Task: estimate the DFT (r2SCAN) result for intermetallic Fe<sub>3</sub>Sn (space group #139).
Answer: volume 13.9 A^3/atom
Experimentally, Fe3Sn (P63/mmc) has a volume of 13.98 Å³/atom (diffraction).

Task: estimate the DFT (r2SCAN) result for sodium silver fluoride (NaAgF<sub>3</sub>) (space group #14).
Answer: volume 14.0 A^3/atom

Task: estimate the DFT (r2SCAN) result for nickel gallium chromium selenide (NiGaCr<sub>4</sub>Se<sub>8</sub>) (space group #216).
Answer: volume 20.4 A^3/atom

Q: What does DFT (r2SCAN) give for intermetallic Ca<sub>4</sub>Pd<sub>2</sub>Ga<sub>3</sub> (space group #12)?
A: The volume is 23.9 A^3/atom.

Q: What does DFT (r2SCAN) give for intermetallic NiRh<sub>6</sub>Ga<sub>5</sub> (space group #71)?
A: The volume is 13.3 A^3/atom.

Q: What does DFT (r2SCAN) give for Sc2CoSi2 (space group Pbam)?
A: The volume is 15.8 A^3/atom.

Q: What does DFT (r2SCAN) give for Sc3In2Ga (space group P4/mmm)?
A: The volume is 21.0 A^3/atom.

Q: What does DFT (r2SCAN) give for calcium iron cobalt carbide (Ca<sub>2</sub>Fe<sub>2</sub>Co<sub>3</sub>C<sub>4</sub>) (space group #69)?
A: The volume is 10.6 A^3/atom.

Q: What does r2SCAN+rVV10 give for CeI3Br (space group Cmcm)?
A: The volume is 43.3 A^3/atom.

Task: estimate the DFT (r2SCAN) result for In<sub>2</sub>Ir<sub>2</sub>CoFeTi<sub>2</sub> (space group #115).
Answer: volume 15.2 A^3/atom

Task: estimate the DFT (r2SCAN) result for intermetallic CrRh<sub>4</sub>Ga<sub>3</sub> (space group #166).
Answer: volume 13.6 A^3/atom

Q: What does DFT (r2SCAN) give for intermetallic Ni<sub>3</sub>Pt<sub>2</sub>Cu<sub>3</sub> (space group #47)?
A: The volume is 12.2 A^3/atom.

Task: estimate the DFT (r2SCAN) result for Ta<sub>3</sub>P<sub>6</sub>TeO<sub>24</sub> (space group #146).
Answer: volume 14.5 A^3/atom

Task: estimate the DFT (r2SCAN) result for beryllium molybdenum nitride (BeMoN<sub>2</sub>) (space group #186).
Answer: volume 8.9 A^3/atom

Q: What does r2SCAN+rVV10 give for cesium silver mercury chloride (CsAgHg<sub>2</sub>Cl<sub>6</sub>) (space group #15)?
A: The volume is 29.9 A^3/atom.

Q: What does r2SCAN+rVV10 give for Sc<sub>4</sub>CI<sub>2</sub>Br<sub>3</sub> (space group #12)?
A: The volume is 24.3 A^3/atom.